{"compound": "zirconium aluminum selenide ZrAlSe", "space_group": "P4/nmm", "method": "r²SCAN", "remark": "without LO-TO splitting", "ω_max(Γ) [cm-1]": 382}
{"compound": "Pt5InGa", "space_group": "P4/mmm", "method": "PET-MAD-S 1.6 (machine-learned potential)", "remark": "without LO-TO splitting", "ω_max(Γ) [cm-1]": 237}
{"compound": "K2Zn2AsSb", "space_group": "P-6m2", "method": "PET-OMat-S (machine-learned potential)", "remark": "without LO-TO splitting", "ω_max(Γ) [cm-1]": 226}
{"compound": "intermetallic ScRhZn4", "space_group": "F-43m", "system": "uniaxial strain ε = +2.4% along [001]", "method": "PBEsol", "remark": "without LO-TO splitting", "ω_max(Γ) [cm-1]": 342}
{"compound": "Mg4ZnS4Te", "space_group": "Imm2", "method": "PET-MAD-S 1.6 (machine-learned potential)", "remark": "without LO-TO splitting", "ω_max(Γ) [cm-1]": 390}
{"compound": "zinc vanadium oxide ZnV2O6", "space_group": "Amm2", "system": "at 8 GPa", "method": "r2SCAN+D3(BJ)", "remark": "without LO-TO splitting", "ω_max(Γ) [cm-1]": 1084, "measured": "ZnV2O6 (C2/m) at ambient pressure: highest zone-centre phonon 914 cm⁻¹ (powder, Raman)"}
{"compound": "intermetallic In2Sc2Zr", "space_group": "I4/mmm", "method": "PBEsol", "remark": "without LO-TO splitting", "ω_max(Γ) [cm-1]": 176}
{"compound": "Mg2SiO4", "space_group": "P-3m1", "system": "biaxial ε∥ = +1.5%, (0001) plane", "method": "r²SCAN", "remark": "without LO-TO splitting", "ω_max(Γ) [cm-1]": 981, "measured": "unstrained Mg2SiO4 (spinel, Fd-3m): highest zone-centre phonon 837 cm⁻¹ (powder, micro-Raman)"}
{"compound": "intermetallic HfCo3Zn2", "space_group": "P4/mmm", "system": "at the lattice parameters of VCo3Zn2", "method": "r²SCAN", "remark": "without LO-TO splitting", "ω_max(Γ) [cm-1]": 293}
{"compound": "Ge5S4Se", "space_group": "C2/m", "method": "PBEsol", "remark": "without LO-TO splitting", "ω_max(Γ) [cm-1]": 224}
{"compound": "α-Sn", "space_group": "Fd-3m", "system": "+1% biaxial strain in the (110) plane", "method": "GFN1-xTB (tight binding)", "remark": "without LO-TO splitting", "ω_max(Γ) [cm-1]": 213, "measured": "Sn (alpha (diamond cubic), Fd-3m): highest zone-centre phonon 196.7 cm⁻¹ (film, 300 K, Raman mapping)"}
{"compound": "titanium oxide TiO2", "space_group": "Pna21", "system": "uniaxial strain ε = +2% along [010]", "method": "PBEsol", "remark": "without LO-TO splitting", "ω_max(Γ) [cm-1]": 994, "measured": "unstrained TiO2 (rutile, P42/mnm): highest zone-centre phonon 826 cm⁻¹ (Raman-active B2g mode)"}